Computed values

| compound | symmetry | system | functional | remark | result | experimental value |
|---|---|---|---|---|---|---|
| ordered W<sub>0.25</sub>Mo<sub>0.75</sub>Se<sub>2</sub> | Pmm2, no. 25 | neutral Se-on-Mo antisite defect (SeMo) (site 1 of 3), supercell of 24 atoms | r²SCAN | doubtful: the moment doesn't fit the electron count, so bands are partly filled on this k-mesh | net spin moment of the cell 0.625 μB; largest spin moment on one atom 0.435 μB | - |
| ordered Si<sub>0.5</sub>Ge<sub>0.2</sub>Sn<sub>0.3</sub> | Cm, no. 8 | - | GGA-PBEsol | - | density of states within about 0.4 eV of the Fermi level 0.100 states/eV per atom | - |
| Cd3ZnSeSTe2 | Cm | - | GGA-PBEsol | - | mean distance from Se to its 4 nearest neighbours 2.613 Å; mean distance from S to its 4 nearest neighbours 2.517 Å | - |
| Ta<sub>2</sub>NbIr | Fm-3m, no. 225 | - | GGA-PBEsol | - | density of states within about 0.4 eV of the Fermi level 0.518 states/eV per atom | - |
| BeGeAs<sub>2</sub> | R3m, no. 160 | - | optB88-vdW | doubtful: it includes the strain energy of another functional's geometry | formation energy -0.15 eV/atom | - |
| IrCo<sub>2</sub>Ag | Pmmm, no. 47 | (110)-oriented surface, 6.4 Å thick film | GGA-PBEsol | doubtful | density of states within about 0.2 eV of the Fermi level 1.168 states/eV per atom; spin polarisation near the Fermi level -48.56 % | - |
| WCrGe<sub>2</sub>Si<sub>2</sub> | Amm2, no. 38 | (010)-oriented surface, 9.1 Å thick film | MACE-MPA-0 (machine-learned potential) | - | surface energy 1.38 J/m2 | - |
| Sb<sub>3</sub>GaSe<sub>4</sub>Te<sub>2</sub> | Cm, no. 8 | - | LDA | - | bulk modulus 41 GPa | - |
| rhombohedral GeSe | - | neutral Ge-on-Se antisite defect (GeSe), supercell size: 32 atoms, chemical potential limit: Ge-rich | rev-vdW-DF2 | - | formation energy 1.33 eV | - |
| Mg<sub>2</sub>Cu<sub>2</sub>SnSb | Pmn2<sub>1</sub>, no. 31 | (100)-oriented surface, 6.5 Å thick film | vdW-DF-cx | doubtful: it includes the strain energy of another functional's geometry | surface energy 1.15 J/m2 | - |
| 2H-WSSe | - | ultrathin sheet, 1-layer-thick film | r²SCAN+rVV10 | doubtful | mean electron effective mass 0.35 m_e | - |
| BiSbTe<sub>3</sub> | R3m, no. 160 | ultrathin sheet, 1-layer-thick film | LDA | - | electron affinity 4.59 eV | - |
| Na<sub>3</sub>AuS<sub>2</sub> | R-3c, no. 167 | Mn dopant on an Au site (MnAu), site fraction 1/4 | GGA-PBEsol | - | net spin moment of the cell 4 μB; largest spin moment on one atom 3.666 μB | - |
| Li<sub>3</sub>Al<sub>2</sub> | R-3m, no. 166 | (0001)-oriented surface, 9.4 Å thick film | PBE+D3(BJ) | - | work function 4.17 eV | - |
| BaIn2Al2 | Imm2 | (010) surface, 7.1 Å film | GGA-PBEsol | - | work function 3.74 eV | - |
| Ag | Fm-3m | - | PET-MAD-S 1.6 (machine-learned potential) | - | shear modulus (Hill average) 30.06 GPa; Young's modulus (Hill average) 80.57 GPa; elastic constant C11 107.1 GPa; elastic constant C12 72.36 GPa; elastic constant C44 43.40 GPa; Poisson's ratio (Hill average) 0.340 | shear modulus 30.3 GPa (fcc), Young's modulus 76 GPa (fcc, annealed), C11 124 GPa (A1, single crystal, 298 K, adiabatic), C12 92 GPa (cubic, single crystal, 298 K, adiabatic), C44 46.1 GPa (fcc, 298 K), Poisson's ratio 0.38 (298 K) |
| Ge5SiN8 | Pm | Ga substituting for Ge (site 1 of 5), 1 in 10 | LDA | doubtful: it includes the strain energy of another functional's geometry | substitution energy 0.58 eV | - |
| In<sub>12</sub>P<sub>6</sub>As<sub>3</sub>BiSb<sub>2</sub> | P1, no. 1 | - | revPBE | doubtful: it includes the strain energy of another functional's geometry | formation energy -0.17 eV/atom | - |
| TiMoN<sub>2</sub> | P-6m2, no. 187 | C dopant on a N site (CN), 25% C doping, +0.8% biaxial strain in the (0001) plane | LAK | - | density of states within about 0.4 eV of the Fermi level 0.423 states/eV per atom | - |
| Li2TaNbO6 | R-3 | - | GGA-PBE | - | mean electron effective mass 0.63 m_e | - |
| NaCl-type LiBr | - | - | GW (G0W0@PBE) | - | calculated band gap 7.08 eV | band gap 7.6 eV (NaCl structure) |
| Pt | - | - | GGA-PBEsol | - | density of states within about 0.2 eV of the Fermi level 1.705 states/eV per atom; mean Fermi velocity 4.520 10⁵ m/s | - |
| willemite-II Si<sub>3</sub>N<sub>4</sub> | - | neutral N vacancy defect (VN), supercell of 28 atoms | GGA-PBEsol | - | net spin moment of the cell 0.999 μB; largest spin moment on one atom 0.201 μB | - |
| Gd<sub>4</sub>LuSc<sub>3</sub>O<sub>12</sub> | P-1, no. 2 | - | GGA-PBE | - | volume 13.1 Å³/atom | - |
| ZrCl | R-3m, no. 166 | - | LDA | - | volume 21.1 Å³/atom | volume 22.37 Å³/atom (diffraction) |
| NaLiCl2 | R-3m | (11-20) surface, 11.3 Å film | HSE06@PBE | - | ionization energy 7.46 eV | - |
| sudburyite (PdSb) | P6<sub>3</sub>/mmc, no. 194 | (11-20)-oriented surface, 8.2 Å thick film | revPBE | doubtful: it includes the strain energy of another functional's geometry | surface energy 0.66 J/m2 | - |
| Sn<sub>4</sub>Re<sub>4</sub>AsS<sub>15</sub> | P3m1, no. 156 | - | rev-vdW-DF2 | - | density of states within about 0.4 eV of the Fermi level 0.325 states/eV per atom | - |
| SnS | Pnma, no. 62 | (110)-oriented surface, 5.6 Å thick film | WC | - | electron affinity 4.16 eV | SnS (Pnma): electron affinity 3.65 eV (single crystal, 300 K, XPS and IPES) |
| K<sub>3</sub>P | P6<sub>3</sub>/mmc, no. 194 | - | r²SCAN | doubtful: it includes the strain energy of another functional's geometry | formation energy -0.34 eV/atom | - |
| Al2InN3 | P-3m1 | (10-10) surface, 5.2 Å film | HSE | doubtful: the k-points may have missed a band edge, or a crossing of bands | ionization energy 3.96 eV | - |
| HfZr<sub>2</sub>N<sub>3</sub> | Immm, no. 71 | (001)-oriented surface, 14.4 Å thick film | GGA-PBEsol | - | density of states within about 0.2 eV of the Fermi level 0.373 states/eV per atom | - |